## Li2CoZrO4 in I-4m2, No. 119
r2SCAN results
E_form: -2.5 eV per atom

## CaBeGe in P63/mmc, No. 194
r2SCAN results
E_form: -0.5 eV per atom

## Eu2FeH6 in Fm-3m, No. 225
r2SCAN results
magnetization M: 1.6 μB per atom

## RbRh2Sb2 in I4/mmm
r2SCAN results
bulk modulus: 40 GPa

## LiMnIrSb in F-43m
r2SCAN results
modulus of rigidity (G): 48 GPa
Young's modulus E: 129 GPa

## MgI2 in I-42d
HSE06+D3 results
computed band gap: 4.7 eV

## Cu2ZnTiS4 in I-4, No. 82
r2SCAN results
volumetric mass density: 4.06 g cm⁻³
decomposition energy ΔE_d (compound minus competing phases): 35 meV per atom
cohesive energy of the solid: 4.12 eV per atom

## SmInSn2 in P4/mmm
the Hubbard-I limit (on PBEsol, with multiplets scaled to measurement) results
f-ion oxidation state (Hubbard-I): 3
Hubbard-I charge-transfer energy Δ_CT (filled bands → f shell): 0.7 eV

## NaSi in C2/c
r2SCAN results
magnetization M: 0.0 μB per atom

## Y2Cu2O5 in C2/c, No. 15
r2SCAN results
remark: the magnetic order is undecided
magnetization M: 0.2 μB per atom

## CsRbPoF6 in F-43m, No. 216
DD-r2SCANH with spin-orbit coupling results
DD-r2SCANH minimum direct gap minus fundamental gap: 0.26 eV

## Al7CrO10(OH)4 in P1, No. 1
r2SCAN+U results
computed E_g (direct): 4.24 eV

## Ta2ReOs in Fm-3m
PBE results
computed band gap: 0.0 eV

## NaLaB8 in Cmmm, No. 65
PBE results
bulk modulus: 145 GPa

## K2CoH7 in Pmm2, no spin
r2SCAN results
volumetric mass density: 1.81 g cm⁻³
cohesive energy of the solid: 2.48 eV per atom

## KNa2BiF6 in Pmn21, No. 31
an optimally tuned hybrid (PBE-based, with a spin-orbit correction) results
computed optimally tuned hybrid-functional separation between the lowest direct gap and the fundamental gap: 0.00 eV

## KBaScH6 in P-6m2, No. 187, spin polarisation off
r2SCAN results
volumetric mass density: 3.09 g cm⁻³
cohesive energy of the solid: 2.82 eV per atom

## Sr2Pb3F10 in R-3m, No. 166
HSE06 results
computed E_g (direct): 6.06 eV

## ReBeB in Pnma, No. 62
PBE results
computed band gap: 0.0 eV

## EuZnBiSb in I4/mmm
r2SCAN results
E_form: -0.6 eV per atom

## Ca2HIO6 in P1, No. 1
r2SCAN results
average volume per atom: 14 Å³/atom

## MnSbSe2I in C2/m, No. 12
PBE results
E_form: -0.3 eV per atom

## GeP3 in R-3m
PBE results
E_form: 0.0 eV per atom

## LiAl(CO3)2 in C2/c, No. 15
HSE06 results
computed band gap: 6.9 eV

## IrTeCl in P3m1
r2SCAN+D4 results
volumetric mass density: 8.18 g cm⁻³
decomposition energy ΔE_d (compound minus competing phases): 56 meV per atom

## Hf5C4S in P63/mmc, No. 194
PBE results
bulk modulus: 203 GPa

## HgO2 in C2/m, No. 12
HSE06 results
computed band gap: 1.9 eV

## Cs3IO4 in I-43m, No. 217
r2SCAN results
average volume per atom: 27 Å³/atom

## Ra3Sr2Fe3O12 in R3, No. 146
r2SCAN+U results
average volume per atom: 15 Å³/atom

## tetragonal scheelite BiVO4
r2SCAN+rVV10 results
E_form: -2.2 eV per atom

## UB12 in Fm-3m, No. 225
PBE results
E_form: -0.3 eV per atom
experiment: formation enthalpy -103.5 kcal/mol (298 K)

## AgLuTe2 in P-3m1, No. 164
r2SCAN+rVV10 results
average volume per atom: 27 Å³/atom